DFT results

Calculations on ZnB4Ge (Pmmm) (on the lattice of ZnB4Pb) with PBEsol yield a DOS near EF (about ±0.2 eV) of 0.279 states/eV per atom.
Calculations on NdO (Fm-3m) with PBE (remark: doubtful) yield a DOS near EF (about ±0.2 eV) of 1.351 states/eV per atom and a DOS spin polarization near EF of 80.63 %.
Calculations on PdAuSn₈ (C222, orthorhombic) with PBEsol yield a DOS near EF (about ±0.2 eV) of 0.418 states/eV per atom.
With PBE, we obtain for Heusler MnRu₂Ge (remark: not the ground state) a DOS near EF (about ±0.2 eV) of 0.604 states/eV per atom, a mean Fermi velocity ⟨vF⟩ of 3.103 10⁵ m/s, a DOS spin polarization near EF of 92.91 % and a maximum local spin moment of 3.244 μB. As measured, MnRu2Ge (Fm-3m) has an ordered moment of 3.8 μB (for Mn, neutron diffraction).
Calculations on ordered Hf₀.₂₅Zr₀.₇₅C (C2/m, monoclinic) with RPBE yield a DOS near EF (about ±0.2 eV) of 0.147 states/eV per atom.
Calculations on Hf₄PtZn (C2/m, monoclinic) (lattice fixed to that of Hf₄PtCd) with PBE yield a DOS near EF (about ±0.2 eV) of 0.647 states/eV per atom.
With WC, we obtain for Sn3SiGe4 (P-43m) (remark: doubtful) a DOS near EF (about ±0.2 eV) of 0.026 states/eV per atom.
With PBE, we obtain for alpha-Sc a DOS near EF (about ±0.2 eV) of 2.035 states/eV per atom and a mean Fermi velocity ⟨vF⟩ of 2.241 10⁵ m/s.
Calculations on D022 NbPd₃ with r2SCAN yield a DOS near EF (about ±0.2 eV) of 0.452 states/eV per atom and a mean Fermi velocity ⟨vF⟩ of 4.752 10⁵ m/s.
With PBEsol, we obtain for NbWTe₄ (P-6m2, hexagonal) ((0001) plane strained biaxially by -3%) a DOS near EF (about ±0.2 eV) of 0.731 states/eV per atom.
With r2SCAN, we obtain for Ti₅Nb₃ (Pm, monoclinic) a DOS near EF (about ±0.2 eV) of 1.054 states/eV per atom.
Calculations on WNbSe₂Te₂ (P3m1, trigonal) with LDA+SOC yield a DOS near EF (about ±0.2 eV) of 0.595 states/eV per atom.
With PBE, we obtain for Pb₃GeSn₂ (Imm2, orthorhombic) (under +1.5% shear between [100] and [010]) a DOS near EF (about ±0.2 eV) of 0.255 states/eV per atom, an E(ε) − E(0) of 0.240 meV per atom and a shear stress of 0.135 GPa.
With rVV10, we obtain for AlCu (P6₃/mmc, hexagonal) (lattice fixed to that of SnCu) a DOS near EF (about ±0.2 eV) of 0.545 states/eV per atom and a mean Fermi velocity ⟨vF⟩ of 8.506 10⁵ m/s.
Calculations on CoCuAl₄ (R-3m, rhombohedral) with LDA yield a DOS near EF (about ±0.2 eV) of 0.482 states/eV per atom.
Calculations on TaSi3C2Ge2 (P3m1) with GFN1-xTB (tight binding) yield a DOS near EF (about ±0.2 eV) of 0.524 states/eV per atom.
Calculations on HfIrSi (P-62m, hexagonal) with revTPSS yield a DOS near EF (about ±0.2 eV) of 0.452 states/eV per atom.
With r2SCAN, we obtain for B2 MgY a DOS near EF (about ±0.2 eV) of 1.136 states/eV per atom and a mean Fermi velocity ⟨vF⟩ of 3.446 10⁵ m/s.
Calculations on HfTa₄C₅ (R-3m, rhombohedral) (under biaxial strain of +1% in the (0001) plane, other dimensions fixed) with PBE yield a DOS near EF (about ±0.2 eV) of 0.275 states/eV per atom.
Calculations on CsCl-type AlNi with AM05 yield a DOS near EF (about ±0.2 eV) of 0.417 states/eV per atom and a mean Fermi velocity ⟨vF⟩ of 7.302 10⁵ m/s.
Calculations on GaAlP₂N₄ (Pmm2, orthorhombic) (lattice fixed to that of GaAlB₂N₄) with LDA yield a DOS near EF (about ±0.2 eV) of 0.251 states/eV per atom.
Calculations on Sr₂MnO₄ (I4/mmm, tetragonal) with LDA (remark: not the ground state; doubtful) yield a DOS near EF (about ±0.2 eV) of 0.141 states/eV per atom and a DOS spin polarization near EF of 87.58 %.
With r2SCAN, we obtain for Zr₂AgC (P6₃/mmc, hexagonal) a DOS near EF (about ±0.2 eV) of 0.804 states/eV per atom.
Calculations on HfMoN₂ (P-6m2, hexagonal) ((10-10) plane strained biaxially by +1.6%) with PBEsol yield a DOS near EF (about ±0.2 eV) of 0.265 states/eV per atom, a mean Fermi velocity ⟨vF⟩ of 2.569 10⁵ m/s, an E(ε) − E(0) of 10.65 meV per atom and an average in-plane stress (tensile positive) of 9.857 GPa.